Computed values

InGa6Sb7 [R3m, no. 160] was studied in PBEsol, where its volume equals 29 Å³/atom.

In7GaP2As6 [Pmm2, no. 25] was studied in PET-OMat-S (machine-learned potential), where its volume equals 28 Å³/atom.

Zr3PtNiAgAl3 [P-6, no. 174] was studied in MACE-MPA-0 (machine-learned potential), where its volume equals 18 Å³/atom.

RhPdAs [P-62m, no. 189] (under uniaxial strain of +1% in the [0001] direction) was studied in PBEsol, where its volume equals 15 Å³/atom.

Within MEAM (force field), Fe7Al [I4/mmm, no. 139] ((001) biaxial strain, ε = +1.2%) is found to have a volume of 12 Å³/atom.

Within rev-vdW-DF2, Pt3S2Se2Te2 [P3m1] is found to have a volume of 21 Å³/atom.

Sb2InSe4Cl [C2/m, no. 12] was studied in PBEsol, where its volume equals 26 Å³/atom.

Within PBEsol, Sn7Ge5Si2 [Cm] is found to have a volume of 28 Å³/atom.

Within r2SCAN+D3(BJ), Mo10B4AsP [I422, no. 97] (under uniaxial strain of +2% in the [100] direction) is found to have a volume of 13 Å³/atom.

Within EAM (force field), Fe3Ni5 [P4/mmm, no. 123] is found to have a volume of 10 Å³/atom.

Ba2CoZnO2S2 [P3m1, no. 156] ((0001) biaxial strain, ε = +3.6%) was studied in PBEsol, where its volume equals 21 Å³/atom.

InSH [Pm, no. 6] was studied in r2SCAN+D3(BJ), where its volume equals 22 Å³/atom.

When unstrained TiH2 (Fm-3m) is measured, the volume is 7.25 Å³/atom (diffraction). Within r²SCAN, δ-titanium(II) hydride [Fm-3m, no. 225] (under uniaxial strain of +1% in the [110] direction) is found to have a volume of 7 Å³/atom.

Within rev-vdW-DF2, YPt2Ge2 [P4/nmm, no. 129] (external pressure of 9 GPa) is found to have a volume of 18 Å³/atom.

Within r²SCAN, Pb3Hg2Te5 [R-3m, no. 166] is found to have a volume of 32 Å³/atom.

Measurements on C8H7BrO2Ru (P-1) at ambient pressure find a volume of 12.71 Å³/atom (298 K, diffraction). Within r2SCAN+D3(BJ), C8H7BrO2Ru [P-1, no. 2] (external pressure of 6 GPa) is found to have a volume of 9 Å³/atom.

Within PBEsol, MgMnRu4Ga2 [P4/mmm, no. 123] (P4/mmm ordering, 33% unlike pairs) is found to have a volume of 13 Å³/atom.

Mg6Pt8ZnCd [Cmmm, no. 65] was studied in MACE-MPA-0 (machine-learned potential), where its volume equals 16 Å³/atom.

Within HSE06, Hf3B2N [P-3m1] (+1.2% uniaxial strain along [0001]) is found to have a volume of 13 Å³/atom.

Within BEEF-vdW, CaMgSb [I4/mmm] (-2% uniaxial strain along [001]) is found to have a volume of 27 Å³/atom.

Experimentally, UBi2 (P4/nmm) has a volume of 29.33 Å³/atom (diffraction). Within rVV10, UBi2 (uranium dibismuthide) [P4/nmm, no. 129] (remark: not the ground state) is found to have a volume of 31 Å³/atom.

Within PET-MAD-S 1.6 (machine-learned potential), Zr3NbTi2Ge4 [Amm2, no. 38] ((100) biaxial strain, ε = -0.8%) is found to have a volume of 18 Å³/atom.

Ru2Ir3Co [Amm2, no. 38] (under uniaxial strain of -1% in the [100] direction) was studied in PBEsol, where its volume equals 13 Å³/atom.

As measured, C18H10Cl2O2S2 (P-1) at ambient pressure has a volume of 11.20 Å³/atom (130 K, diffraction). Within rVV10, C18H10Cl2O2S2 [P-1, no. 2] (external pressure of 3 GPa) is found to have a volume of 10 Å³/atom.